First-principles data

[optPBE-vdW] ScHfBi [I4/mmm]: V/N = 24.2 Å³/atom
[PBEsol] AsBi₃Ga₃In [No. 38]: V/N = 30.8 Å³/atom
[PBEsol] Ge₂Rh [No. 225]: V/N = 16.9 Å³/atom
[r²SCAN] tetragonal YNbO4 [I41/a]: V/N = 12.4 Å³/atom; vs observed: YNbO4 (C2/c): volume 12.36 Å³/atom (diffraction)
[HSE12s] Fe₆Ge₄HfSi₂ [No. 191] (remark: doubtful: this method may have relaxed the cell to another structure than the given one): V/N = 14.8 Å³/atom
[r²SCAN] Ge₂NiPd [No. 11], uniaxial [001] strain of -2.4%: V/N = 14.6 Å³/atom
[GFN1-xTB (tight binding)] Si₄Sn [No. 119], -2% (001) biaxial strain: V/N = 23.2 Å³/atom
[r²SCAN] CrRh₄ [No. 87]: V/N = 13.7 Å³/atom